crystal, space group, case, theory, remark, result, lab value
CsLiHgSe₂, No. 119, "Co at the Li position (Co_Li), 1/5 substitution", DFT-PBEsol, -, total spin magnetic moment of the cell 2.075 μB; maximum local spin moment 1.900 μB, -
SrFe₂OSe₂, No. 59, -, DFT (r2SCAN), not the ground state, maximum local spin moment 3.325 μB, "ordered moment 3.46 μB (for Fe, 10 K, neutron powder diffraction)"
MnFe₄Ni, No. 38, "(010) slab, film 5.7 angstroms in thickness", hybrid DFT (HSE06), doubtful: it includes the strain energy of another functional's geometry, γ_surf 1.75 J/m², -
Mn5Fe2Ni3, P4/mmm, "(110) surface, 4.0 Å film", DFT-PBEsol, -, γ_surf 2.44 J/m², -
Mn₂CoGa, No. 216, -, DFT (r2SCAN), -, mean density of states in a window of roughly ±0.4 eV centred on EF 0.420 states/eV per atom; DOS spin polarization near EF 5.04 %; maximum local spin moment 3.676 μB, -
IrRuCo₂Ni₄Al₈, No. 42, -, DFT (r2SCAN), doubtful, maximum local spin moment 0.924 μB, -
ordered PtS₀.₇₅Se₁.₂₅, No. 8, "two-dimensional (2D) nanosheet, 1L", r2SCAN+D3(BJ), doubtful, ionisation energy 5.84 eV, -
Ba₃Mg₂As₄, No. 12, "Sr at the Ba position (Sr_Ba) (6-fold site), 1/12 substitution", DFT (r2SCAN), -, calculated HOMO-LUMO energy gap ΔEHL 0.000 eV, -
Sb₆Se₂Te₇, No. 1, "Bi at the Sb position (Bi_Sb) (site 6 of 6), 1/12 substitution", rVV10, -, substitution energy -0.26 eV, -
HfRhCuZn, F-43m, -, hybrid DFT (HSE06), -, mean density of states in a window of roughly ±0.2 eV centred on EF 0.528 states/eV per atom; mean Fermi velocity ⟨vF⟩ 5.604 10⁵ m/s, -
Sc₃AgAl₃Ge₂, No. 157, "neutral Al antisite on the Sc site (Al_Sc), supercell size: 27 atoms", DFT (r2SCAN), -, mean density of states in a window of roughly ±0.4 eV centred on EF 0.456 states/eV per atom, -
SrMgZnGa₂, No. 119, "(100) slab, film 8.7 angstroms in thickness", r2SCAN+D3(BJ)-ATM, -, electron work function 3.56 eV, -
Mg₂B, No. 164, -, rVV10, doubtful: it includes the strain energy of another functional's geometry, ΔHf -0.03 eV per atom, -
Zr₂GaC, No. 194, "(10-10) slab, film 14.3 angstroms in thickness", DFT (r2SCAN), -, mean density of states in a window of roughly ±0.2 eV centred on EF 0.432 states/eV per atom, -
CdBi₂, No. 98, -, DFT (r2SCAN), -, lattice parameter a 8.948 Å; cell length c 5.245 Å, -
In₆NPSb₄, No. 25, "neutral In-site vacancy (V_In) (next to 2 P and 2 Sb), 24-atom supercell, referenced to the pure elements", PET-OMAD-S (machine-learned potential), -, energy of formation 2.72 eV, -